Calculated properties

DFT-PBEsol gives sulfur replacing nitrogen (site 2 of 2) in YSc2N3 (space group C2/m) (1 in 15) an a of 5.716 Å, a b lattice parameter of 9.859 Å, a unit-cell parameter c of 3.288 Å, a ⟨d⟩ from the doped site to its 6 NNs of 2.487 Å and a ΔV/V (per-atom volumes) of 2.925 %.
DFT (LDA) gives the (0 0 1) Ru2GeSi surface (space group P21) (9.5 Å film) (remark: doubtful: it includes the strain energy of another functional's geometry) a surface formation energy of 2.59 J/m².
DFT-PBEsol predicts that MoRu7 (space group Cmm2) has a D(E) averaged from about 0.4 eV below to about 0.4 eV above EF of 0.811 states/eV per atom.
DFT-PBE predicts that TiSi2 (space group P21/m) has a D(E) averaged from about 0.4 eV below to about 0.4 eV above EF of 0.281 states/eV per atom.
DFT-r2SCAN gives a free-standing 2D crystal of SnGeSeTe (space group Pmc21) (3 layers) (remark: doubtful) an electron affinity (EA) of 3.51 eV.
DFT-r2SCAN predicts that Ta substituting for Ti (site 2 of 2) in Ti3VSi8 (space group C222) (1 in 6) (remark: doubtful: it includes the strain energy of another functional's geometry) has a substitutional energy of 0.25 eV.
DFT-PBE predicts that Ti2Ni2GePt (space group Pmn21) has a volume of 14.6 Å3/atom.
DFT-PBE predicts that a (100)-oriented film of hafnium oxide (about 8 Å thick) has a VBM depth below vacuum of 7.14 eV.
DFT-PBEsol predicts that Sr3HfTaNbO9 (space group Amm2) has a volume of 13.2 Å3/atom.
DFT-HSE06 predicts that rhombohedral chromium(III) chloride (space group R-3) has a calculated maximum bandgap in the neighbourhood of the Fermi energy of 3.971 eV, a calculated ε(lowest unoccupied) − ε(highest occupied) of 3.971 eV and a highest spin moment of any atom of 2.996 μB. In experiments on it, the optical gap is 1.76 eV (single crystal, low-temperature absorbance) and the ordered moment is 2.86 μB (for Cr, at 5.5 K, by neutron diffraction, on a single crystal).
DFT (LDA) gives zinc-blende GaSb (space group F-43m) a volume of 27.6 Å3/atom.
HSE06@PBE gives a neutral oxygen monovacancy (4-fold site) in Hf3ZrO8 (space group I-42m) (24-atom cell) a calculated maximum bandgap in the neighbourhood of the Fermi energy of 3.390 eV and a calculated ε(lowest unoccupied) − ε(highest occupied) of 2.029 eV.
DFT-PBEsol predicts that Al8P6SbAs (space group R3m) (remark: doubtful: the cell and its end members may not have kept one structure) has a ΔH_mix relative to Al4P3As (R3m) and Al4P3Sb (R3m) of 2.046 meV per atom.
PBEsol+D3(BJ) predicts that Te5Se (space group P2) has a calculated band gap of 0.19 eV.
DFT-PBEsol gives the (0 0 1) PdNi2 surface (space group C2/c) (6.3 Å film) an average nearest-neighbor distance of 2.486 Å, a distance between the top and bottom atomic planes of the slab of 4.329 Å and a shortest interatomic distance of 2.467 Å.
PET-OMat-S (machine-learned potential) predicts that the (11-20) surface of In2PSb (space group P3m1) (17.8 Å film) has a surface formation energy of 0.28 J/m².
DFT-r2SCAN gives Al substituting for Si in Ge3SiO8 (space group C2/m) (1 in 4) a substitutional energy of 0.96 eV.
PBE+D3(BJ) predicts that Li2HgI4 (space group P-42m) has an elastic-constant Debye temperature TD of 112.2 K.
WC predicts that Ga2Sc2PN3 (space group I4/mmm) (remark: doubtful) has a D(E) averaged from about 0.4 eV below to about 0.4 eV above EF of 0.191 states/eV per atom.
DFT-PBE gives α′-Ag3In a formation energy per atom of -0.03 eV per atom.
DFT (LDA) predicts that platinum replacing copper in CuSrH3 (space group Pm-3m) (1 in 8) has a D(E) averaged from about 0.4 eV below to about 0.4 eV above EF of 0.072 states/eV per atom.
DFT-PBEsol predicts that the (0001) η-TiNi3 surface (18.7 Å film) (remark: doubtful) has a D(E) averaged from about 0.2 eV below to about 0.2 eV above EF of 0.300 states/eV per atom.
DFT (LDA) gives the (11-20) surface of WMoN2 (space group P63/mmc) (5.6 Å film) a surface formation energy of 2.74 J/m².
DFT-PBEsol gives carbon replacing nitrogen in w-aluminum nitride (under +2.4% of biaxial strain in the (0001) plane, 1 in 24) a total magnetic moment per cell of 1 μB and a highest spin moment of any atom of 0.327 μB.